Crystal	Space group	System	Functional	Remark	Result	experiment
tetragonal Li2InGaSe4	I-4	-	SOGGA11	-	⟨ε_∞⟩ 5.073; directionally averaged long-wavelength refractive index 2.252; birefringence n_∥ − n_⊥ relative to the optic axis 0.072	-
GaAlSe3	Cc	on the lattice of GaAlS3	r2SCAN	-	⟨ε_∞⟩ 6.705; directionally averaged long-wavelength refractive index 2.589	-
CsMg2GaSe4	I-42m	-	PBEsol	doubtful	⟨ε_∞⟩ 5.778; directionally averaged long-wavelength refractive index 2.404	-
orthorhombic Cd2BeSeTe2	Imm2	-	PBEsol	doubtful	⟨ε_∞⟩ 8.282; average κ_L at room temperature 3.424 W/(m·K); κ_l,avg (300 K, no isotope scattering) 3.486 W/(m·K); directionally averaged long-wavelength refractive index 2.878	-
monoclinic La2HfZrO7	Cm	-	r2SCAN+D3(BJ)-ATM	-	⟨ε_∞⟩ 3.556; directionally averaged long-wavelength refractive index 1.886	-
hexagonal RbZnP	P63/mmc	-	PBEsol	doubtful	⟨ε_∞⟩ 8.409; average κ_L at room temperature 4.286 W/(m·K); κ_L perpendicular to c at room temperature 5.577 W/(m·K); lattice thermal conductivity κ_L along c at room temperature 1.704 W/(m·K); κ_l,avg (300 K, no isotope scattering) 4.490 W/(m·K); directionally averaged long-wavelength refractive index 2.900	-
monoclinic GeO2	P21/c	fixed TiO2 cell	PBEsol	doubtful	⟨ε_∞⟩ 5.038; directionally averaged long-wavelength refractive index 2.245	unstrained GeO2 (P42/mnm): electronic permittivity 4.1 (in the basal plane); unstrained GeO2 (phase not stated): refractive index 2.016 (at 589 nm, 6-coordinate polymorph)
monoclinic Ba4SrAu2S2O6	C2/m	-	PBEsol	doubtful	⟨ε_∞⟩ 5.157; directionally averaged long-wavelength refractive index 2.271	-
monoclinic TlLiZn3O4	Cm	-	PBEsol	-	⟨ε_∞⟩ 5.788; directionally averaged long-wavelength refractive index 2.406	-
Na2Al2SSe3	C2	-	r2SCAN+D3(BJ)-ATM	-	⟨ε_∞⟩ 4.176; directionally averaged long-wavelength refractive index 2.044	-
ZnCdBr4	P2221	-	r2SCAN+D3(BJ)-ATM	-	⟨ε_∞⟩ 3.281; directionally averaged long-wavelength refractive index 1.811	-
monoclinic Mg6SSe2Te3	Pm	-	r2SCAN	-	⟨ε_∞⟩ 4.627; directionally averaged long-wavelength refractive index 2.151	-
orthorhombic HfSnO4	Cmmm	-	EV93	-	⟨ε_∞⟩ 4.211; directionally averaged long-wavelength refractive index 2.052	-
trigonal RbGaGeBr6	P312	fixed RbScGeBr6 cell	r2SCAN	-	⟨ε_∞⟩ 3.422; directionally averaged long-wavelength refractive index 1.850	-
CdZn5Se6	P3m1	-	SOGGA	doubtful	⟨ε_∞⟩ 7.594; directionally averaged long-wavelength refractive index 2.756	-
InGa3Al4As8	R3m	on the lattice of InGa3Al4P8	PBEsol	doubtful	⟨ε_∞⟩ 10.53; directionally averaged long-wavelength refractive index 3.245	-
orthorhombic Sc2InYN4	Cmmm	-	LDA	doubtful	⟨ε_∞⟩ 10.51; directionally averaged long-wavelength refractive index 3.241	-
orthorhombic MgCd3Se2S2	Cmm2	-	PBEsol	doubtful	⟨ε_∞⟩ 6.210; directionally averaged long-wavelength refractive index 2.492	-
tetragonal KCaAs	P4/nmm	-	r2SCAN	-	⟨ε_∞⟩ 5.186; directionally averaged long-wavelength refractive index 2.277	-
orthorhombic K2Au2Se3S	Amm2	-	PBEsol	-	⟨ε_∞⟩ 7.829; directionally averaged long-wavelength refractive index 2.798	-
orthorhombic BiInO3	Pnma	-	r2SCAN+D4	-	⟨ε_∞⟩ 5.698; directionally averaged long-wavelength refractive index 2.387	-
rhombohedral Pb2O3	R-3	-	r2SCAN	doubtful: it relaxed to a cell whose proportions differ from the given one's by over 8%	⟨ε_∞⟩ 5.363; directionally averaged long-wavelength refractive index 2.316	-
In2TaNbO8	P2	-	r2SCAN	-	⟨ε_∞⟩ 4.664; directionally averaged long-wavelength refractive index 2.159	-
orthorhombic Y2OS2	Ibam	-	r2SCAN	-	⟨ε_∞⟩ 5.763; directionally averaged long-wavelength refractive index 2.401	-